First-principles data

crystal & space group & case & lab value & theory & remark & average volume per atom [Å³ per atom] \\
\hline
thiourea (CH$_{4}$N$_{2}$S) & Pnma, #62 & - & volume 11.27 Å³/atom (diffraction) & r2SCAN+D4 & - & 10.6 \\
Sr4SnGeO8 & Cmmm & - & - & r²SCAN & - & 13.9 \\
hexagonal MoN$_{2}$W & P$\bar{6}$m2, #187 & at 20 GPa & - & PBEsol & - & 9.6 \\
rhombohedral F$_{6}$InRu & R$\bar{3}$m, #166 & - & - & r²SCAN & not the ground state & 15.2 \\
hexagonal InNZr$_{2}$ & P6$_{3}$/mmc, #194 & -0.5% uniaxial strain along [0001] & - & HSE06 & - & 17.3 \\
monoclinic C$_{3}$GeSi$_{7}$Sn & Cm, #8 & -1.5% biaxial strain in the (001) plane & - & r²SCAN & - & 15.4 \\
cubic AlIrMgZr & F$\bar{4}$3m, #216 & - & - & MACE-MPA-0 (machine-learned potential) & - & 16.9 \\
orthorhombic BiMn$_{2}$Sb$_{3}$ & Fmm2, #42 & - & - & MACE-MPA-0 (machine-learned potential) & - & 21.8 \\
orthorhombic As$_{3}$BGa$_{2}$ & Cmc2$_{1}$, #36 & - & - & PBEsol & - & 19.4 \\
Hf4MoWPb2 & P4/mmm & +1% biaxial strain in the (100) plane & - & PBEsol & - & 20.1 \\
Pu2Rh2In & P4/mbm & +1.6% uniaxial strain along [100] & - & PET-OMat-S (machine-learned potential) & - & 21.1 \\
Y2InGaAl3N7 & Cm & - & - & PET-OMat-S+D3(BJ) (machine-learned potential) & - & 13.2 \\
cubic O$_{8}$TiZn$_{6}$ & Fm$\bar{3}$m, #225 & - & - & PBEsol & - & 10.3 \\
rhombohedral CdInSb & R3m, #160 & - & - & SOGGA & - & 26.6 \\
cubic BC$_{3}$Hf$_{4}$ & Pm$\bar{3}$m, #221 & +2.4% uniaxial strain along [111] & - & BLYP & - & 13.5 \\
hexagonal xenon & P6$_{3}$/mmc, #194 & - & - & rVV10 & - & 54.4 \\